Calculated properties

Crystal, Space group, System, Functional, Remark, Result, observed
hcp Fe, P63/mmc, "(10-10) surface, 4.3 Å film", PBE, doubtful, average nearest-neighbor distance 2.347 Å; slab thickness d between the centres of the outermost atoms 2.550 Å; smallest interatomic separation 2.347 Å, -
hexagonal chromium germanide (Cr3Ge2), P-6m2, "substitutional gallium on the germanium site (3-fold site), 1 of 12 replaced", LAK, -, density of states within about 0.4 eV of the Fermi energy 0.649 states/eV per atom, -
trigonal gallium aluminum arsenide (GaAl2As3), P3m1, "(11-20)-oriented surface, film 4.0 angstroms in thickness", LDA, -, E_vac − E_VBM 5.72 eV, -
SSe5W3, -, two-dimensional crystal, GFN1-xTB (tight binding), -, computed largest spacing between adjacent energy levels near the Fermi level 2.068 eV; computed HOMO-LUMO gap 2.068 eV, -
In3P2As, Imm2, "neutral P-on-In antisite (next to 1 As and 3 P), 30-atom cell", HSEsol, -, computed largest spacing between adjacent energy levels near the Fermi level 0.592 eV; computed HOMO-LUMO gap 0.592 eV, -
zinc-blende cadmium selenide, F-43m, -, LDA, -, average volume per atom 27.5 Å3/atom, CdSe (P63mc): volume = 28.05 Å³/atom (diffraction)
AlSb (aluminum antimonide), -, "film, in (110) orientation,, about 8 Å thick, with phosphorus in place of the outermost antimony", HSE06, -, computed band gap 0.00 eV, -
trigonal ordered Ge0.75Si0.25, P3m1, -, PBEsol, -, length of lattice vector a 3.964 Å; cell length c 13.03 Å, -
WO3, P4/nmm, -, PBE, -, average volume per atom 14.3 Å3/atom, volume = 13.83 Å³/atom (diffraction)
4H-silicon carbide, -, "substitutional nitrogen on the carbon site (site 1 of 2), 1 of 16 replaced", PBE, doubtful, substitution energy E_sub 0.18 eV, -
B20 nickel monosilicide, P2_13, "neutral interstitial nitrogen atom, supercell of 32 atoms", PBEsol, -, largest displacement of a host atom 0.579 Å, -
NiO (nickel oxide), -, "film, in (001) orientation,, about 8 Å thick, with zinc in place of the outermost nickel", WC, -, density of states within about 0.2 eV of the Fermi energy 0.210 states/eV per atom; DOS spin polarization near EF -11.12 %; largest local spin magnetic moment μ_spin 1.438 μB, -
ZrTiSe4, P2/m, "sheet, 3 layers", LDA, -, cleavage energy Ecl 0.28 J m-2, -
trigonal cadmium magnesium sulfide (Cd2MgS3), P3m1, "substitutional arsenic on the sulfur site (next to 1 Cd and 3 Mg), 1 of 12 replaced", HSE06, -, computed largest spacing between adjacent energy levels near the Fermi level 1.721 eV; computed HOMO-LUMO gap 0.000 eV; total spin moment ms of the cell 1 μB; largest local spin magnetic moment μ_spin 0.351 μB, -
rhombohedral intermetallic Ir6Pt, R-3m, -, PBE, -, length of lattice vector a 2.748 Å; cell length c 47.12 Å, -
rhombohedral scandium gallium aluminum oxide (Sc2GaAlO6), R3, "neutral aluminum monovacancy, supercell of 40 atoms", PBEsol, -, mean radial shift ⟨Δr⟩ of the defect's first neighbours (negative if inward) 0.229 Å; largest displacement of a host atom 0.288 Å, -
3R-AgO2Rh, -, -, r²SCAN0, -, computed largest spacing between adjacent energy levels near the Fermi level 3.147 eV; computed HOMO-LUMO gap 3.147 eV, "optical gap = 1.7 eV (the onset of absorption, at an unstated temperature, by diffuse reflectance, on a powder in KBr)"
trigonal zirconium molybdenum nitride (ZrMoN2), P3m1, -, optB88-vdW, -, density of states within about 0.4 eV of the Fermi energy 0.522 states/eV per atom, -
rhombohedral ordered PbS0.6Se0.4(11-20) surface, R-3m, film 4.2 angstroms in thickness, r2SCAN, -, CBM depth below vacuum 3.02 eV, -
trigonal scandium indium nitride (Sc2InN3), P-3m1, "substitutional lead on the indium site, +3% (0001) biaxial strain ({111} of the parent cubic lattice), 1 out of 4 replaced", r2SCAN, -, substitution energy E_sub 2.81 eV, -
CdCl2, Pnnm, -, r2SCAN, -, average volume per atom 24.9 Å3/atom, CdCl2 (R-3m): volume = 24.94 Å³/atom (diffraction)
Ni (nickel), -, "(111)-oriented surface, film 13.8 angstroms in thickness", LDA, -, density of states within about 0.2 eV of the Fermi energy 1.742 states/eV per atom; DOS spin polarization near EF -78.45 %; largest local spin magnetic moment μ_spin 0.606 μB, -
rhombohedral ordered MgS0.5Se0.5, R-3m, "neutral selenium-on-sulfur antisite defect, 28-atom supercell, referenced to the pure elements", PBE, -, E_form 0.39 eV, -
trigonal Cd2HgS2Te(11-20) surface, P3m1, film 4.3 angstroms in thickness, HSEsol, -, computed band gap 2.57 eV, -
monoclinic ordered TiSi0.5Ge0.5, P2/m, "neutral silicon monovacancy, 24-atom supercell, +1.5% in-plane biaxial strain, (001)-oriented in the ordered crystal's frame", PBEsol, -, density of states within about 0.4 eV of the Fermi energy 0.728 states/eV per atom, -
trigonal Li2SnF6 (lithium hexafluorostannate), P-31m, "(10-10)-oriented surface, film 8.7 angstroms in thickness", PBE, -, E_vac − E_VBM 8.87 eV, -
monoclinic MoReS2Se2, Cm, "two-dimensional crystal, thickness of 2 layers", PBE+D3(BJ), -, average nearest-neighbor distance 2.429 Å; thickness excluding van der Waals radii 9.608 Å; average spacing between adjacent layers 6.188 Å, -
ThCr2Si2-type BaRh2As2, I4/mmm, "Pt substituting for Rh, 25% Pt", r2SCAN, -, length of lattice vector a 4.084 Å; average distance from the impurity site to the 4 nearest atoms 2.502 Å; per-atom volume change ΔV/V0 1.040 %, -
triclinic CN7Zr8, P-1, "substitutional sulfur on the nitrogen site (site 2 of 4), 1 of 14 replaced", r2SCAN, -, substitution energy E_sub 2.00 eV, -
L10 FeNi(101) surface, -, film 10.3 angstroms in thickness, revPBE, -, total magnetic moment per atom 1.69 μ_B/atom, -
tetragonal Al4As2PSb, I-4, "neutral arsenic monovacancy (site 1 of 2), supercell of 32 atoms", r2SCAN, -, mean radial shift ⟨Δr⟩ of the defect's first neighbours (negative if inward) -0.121 Å; largest displacement of a host atom 0.769 Å, -
rhombohedral CCdSiTe(11-20) surface, R3m, film 7.8 angstroms in thickness, PBEsol, -, computed band gap 0.74 eV, -